| Formula | Space group | Case | Method | Result | lab value |
|---|---|---|---|---|---|
| Ti2Mo2CN3 | P3m1 | - | PBE | cell length a 2.889 Å; c 11.17 Å; density 7.028 g/cm³; nearest-neighbor distance averaged over all atoms 2.160 Å; mean interatomic distance between titanium and its 6 nearest neighbouring atoms 2.166 Å | - |
| NbScO4 | Cmmm | - | PBE | cell length a 6.708 Å; lattice constant b 6.921 Å; c 3.136 Å; density 4.605 g/cm³; nearest-neighbor distance averaged over all atoms 2.008 Å; mean interatomic distance between niobium and its 6 nearest neighbouring atoms 2.008 Å | - |
| GaIn2ScN4 | R-3m | - | PBEsol | cell length a 3.195 Å; c 31.02 Å; density 7.274 g/cm³; nearest-neighbor distance averaged over all atoms 2.226 Å; mean interatomic distance between indium and its 6 nearest neighbouring atoms 2.306 Å | - |
| Ga4N2PAs | Pm | - | PBEsol | cell length a 5.929 Å; lattice constant b 3.526 Å; c 6.146 Å; density 5.335 g/cm³; nearest-neighbor distance averaged over all atoms 2.075 Å; conventional unit-cell parameter β 90.03 deg | - |
| Bi2Se2Te | - | sheet, two layers, turned 180°, Se over Te | r2SCAN+D3(BJ) | cell length a 4.223 Å; nearest-neighbor distance averaged over all atoms 2.939 Å; z_max − z_min of the atomic positions 17.34 Å; center-to-center interlayer distance 10.07 Å | - |
| GeSb2S4 | - | sheet, two layers, parallel, S over Sb | rev-vdW-DF2 | cell length a 3.847 Å; nearest-neighbor distance averaged over all atoms 2.657 Å; z_max − z_min of the atomic positions 22.99 Å; center-to-center interlayer distance 12.96 Å | - |
| CdI2 | - | sheet, two layers, parallel, I over Cd | PBE+D3(BJ) | cell length a 4.240 Å; nearest-neighbor distance averaged over all atoms 2.999 Å; z_max − z_min of the atomic positions 10.35 Å; center-to-center interlayer distance 6.884 Å | - |
| SnGe3S2Se2 | Pm | - | rev-vdW-DF2 | cell length a 4.343 Å; lattice constant b 3.871 Å; c 11.04 Å; density 5.000 g/cm³; nearest-neighbor distance averaged over all atoms 2.508 Å; conventional unit-cell parameter β 90.42 deg | - |
| ordered CdS0.5Se0.5 | P3m1 | - | PBEsol | cell length a 4.216 Å; c 6.883 Å; density 5.265 g/cm³; nearest-neighbor distance averaged over all atoms 2.555 Å; mean interatomic distance between sulfur and its 4 nearest neighbouring atoms 2.545 Å | - |
| GaInSeTe | - | sheet | PBE+D3(BJ) | cell length a 4.046 Å; nearest-neighbor distance averaged over all atoms 2.643 Å; z_max − z_min of the atomic positions 5.199 Å | - |
| 4H-Ag | - | - | PBE | cell length a 2.919 Å; c 9.669 Å; density 10.04 g/cm³; nearest-neighbor distance averaged over all atoms 2.919 Å; mean interatomic distance between silver and its 12 nearest neighbouring atoms 2.933 Å | a = 2.886, c = 10 Å (diffraction); Ag (Fm-3m): density 10.49 g/cm³ (at STP) |
| ScSbSeTe2 | - | sheet, two layers, turned 180°, Se over a deeper Te | PBE+D3(BJ) | cell length a 4.084 Å; nearest-neighbor distance averaged over all atoms 2.846 Å; z_max − z_min of the atomic positions 16.97 Å; center-to-center interlayer distance 9.962 Å | - |
| FePt2Ni | P4/mmm | - | PBE | cell length a 3.865 Å; c 3.683 Å; density 15.23 g/cm³; nearest-neighbor distance averaged over all atoms 2.669 Å; mean interatomic distance between nickel and its 12 nearest neighbouring atoms 2.690 Å | a = 3.871, c = 3.635 Å (ferronickelplatinum), density 15.39 g/cm³ (ferronickelplatinum, calculated from X-ray cell) |
| Ru2Ni | P-3m1 | - | PBEsol | cell length a 2.629 Å; c 6.300 Å; density 11.48 g/cm³; nearest-neighbor distance averaged over all atoms 2.590 Å; mean interatomic distance between nickel and its 12 nearest neighbouring atoms 2.610 Å | - |
| ordered SnS0.5Se1.5 | P3m1 | - | PBE+D3(BJ) | cell length a 3.798 Å; c 11.91 Å; density 5.654 g/cm³; nearest-neighbor distance averaged over all atoms 2.687 Å; mean interatomic distance between tin and its 6 nearest neighbouring atoms 2.694 Å | - |
| BiSbSe2Te | - | sheet, two layers, turned 180°, Se over Se | PBE+D3(BJ) | cell length a 4.140 Å; nearest-neighbor distance averaged over all atoms 2.899 Å; z_max − z_min of the atomic positions 18.04 Å; center-to-center interlayer distance 10.78 Å | - |
| AlInO3 | - | sheet, two layers, turned 180°, O over Al | PBE+D3(BJ) | cell length a 3.126 Å; nearest-neighbor distance averaged over all atoms 1.981 Å; z_max − z_min of the atomic positions 12.12 Å; center-to-center interlayer distance 7.299 Å | - |
| ZrSSe | - | sheet, two layers, turned 180°, S over Zr | PBE+D3(BJ) | cell length a 3.696 Å; nearest-neighbor distance averaged over all atoms 2.601 Å; z_max − z_min of the atomic positions 9.050 Å; center-to-center interlayer distance 5.997 Å | - |
| MoN | P63/mmc | - | PBEsol | cell length a 2.833 Å; c 11.31 Å; density 9.291 g/cm³; nearest-neighbor distance averaged over all atoms 2.147 Å; mean interatomic distance between molybdenum and its 6 nearest neighbouring atoms 2.162 Å | MoN (hexagonal): density 9.2 g/cm³ (298 K) |
| MnCuKS2 | I-4m2 | - | PBEsol | cell length a 3.886 Å; c 13.12 Å; density 3.716 g/cm³; nearest-neighbor distance averaged over all atoms 2.579 Å; mean interatomic distance between manganese and its 4 nearest neighbouring atoms 2.391 Å | - |
| BiSbSTe2 | - | sheet, two layers, turned 180°, Te over S | PBE+D3(BJ) | cell length a 4.167 Å; nearest-neighbor distance averaged over all atoms 2.958 Å; z_max − z_min of the atomic positions 16.84 Å; center-to-center interlayer distance 9.884 Å | - |
| ScGe2SbS5 | - | sheet, two layers, parallel, S over S | r2SCAN+rVV10 | cell length a 3.801 Å; nearest-neighbor distance averaged over all atoms 2.625 Å; z_max − z_min of the atomic positions 28.44 Å; center-to-center interlayer distance 16.04 Å | - |
| Sb2SSeTe | - | sheet, two layers, parallel, Te over S | PBE+D3(BJ) | cell length a 4.035 Å; nearest-neighbor distance averaged over all atoms 2.854 Å; z_max − z_min of the atomic positions 17.35 Å; center-to-center interlayer distance 10.47 Å | - |
| ordered In0.5Ga0.5Te | - | sheet, two layers, parallel, Te over a hollow | PBE+D3(BJ) | cell length a 4.182 Å; nearest-neighbor distance averaged over all atoms 2.691 Å; z_max − z_min of the atomic positions 13.81 Å; center-to-center interlayer distance 8.488 Å | - |